Computed values

crystal & space group & system & theory & remark & result & experimental value \\
\hline
VNbCSi & R3m & lattice fixed to that of TaNbCSi & r²SCAN & - & DOS near EF (about ±0.2 eV) 0.858 states/eV per atom; mean Fermi speed 3.565 10⁵ m/s & - \\
TiNbAlC & P-6m2 & - & PBE & - & DOS near EF (about ±0.2 eV) 0.341 states/eV per atom & - \\
Cd5PbTe6 & C2/m & - & revTPSS & doubtful: it includes the strain energy of another functional's geometry & formation energy -0.28 eV/atom & - \\
Zr6BSn2 & P-62m & - & PET-OMat-S (machine-learned potential) & - & V/N 20.9 Å3/atom & - \\
Ruddlesden-Popper Sr2TiO4 & I4/mmm & -1% biaxial strain in the (110) plane & rigid-ion Morse (force field) & - & V/N 13.6 Å3/atom & unstrained Sr2TiO4 (I4/mmm): volume 13.58 Å³/atom (diffraction) \\
SnCuO2 & P4mm & on the lattice of SnCdO2 & PBE+D3(BJ) & doubtful & DOS near EF (about ±0.2 eV) 0.532 states/eV per atom & - \\
Ga4NP2As & Amm2 & at 8 GPa & PET-OMat-S (machine-learned potential) & - & V/N 17.5 Å3/atom & - \\
AuCu3-type YSn3 & Pm-3m & - & rSCAN & - & mean Fermi speed 7.553 10⁵ m/s & - \\
K2TaSbO6 & Fm-3m & - & AM05 & - & Debye temperature ΘD from the average sound velocity 624.7 K & - \\
HfNbTi2O8 & Cmmm & - & PBEsol & - & DOS near EF (about ±0.4 eV) 0.474 states/eV per atom; spin polarization near the Fermi level 25.64 %; largest on-site spin moment 0.180 μB & - \\
Mo3FeN4 & P2/m & [010] axis strained uniaxially by -1.5% & PBE & - & V/N 9.8 Å3/atom & - \\
Pt2Pd2GeNi & Pmmm & lattice fixed to that of Pt2Pd2GeSi & PBEsol & - & DOS near EF (about ±0.2 eV) 0.883 states/eV per atom; spin polarization near the Fermi level -53.32 %; largest on-site spin moment 0.852 μB & - \\
B2NP & R3m & - & PBEsol & - & calculated band gap Eg 0.20 eV & - \\
BaSr2Co2O6 & I4/mmm & - & r²SCAN & - & calculated band gap on the k-point mesh, which may exceed the true gap (0 if below 0.1 eV) 0.73 eV & - \\
B2 NiMn & Pm-3m & [111] axis strained uniaxially by -1.5% & revPBE & - & magnetic moment 2.23 Bohr magnetons per atom & - \\
TiAl (titanium aluminide) & P-6m2 & (11-20) biaxial strain, ε = -1.6% & PBEsol & - & lowest optical phonon frequency at Γ (imaginary shown as negative) 170.2 cm⁻¹ & - \\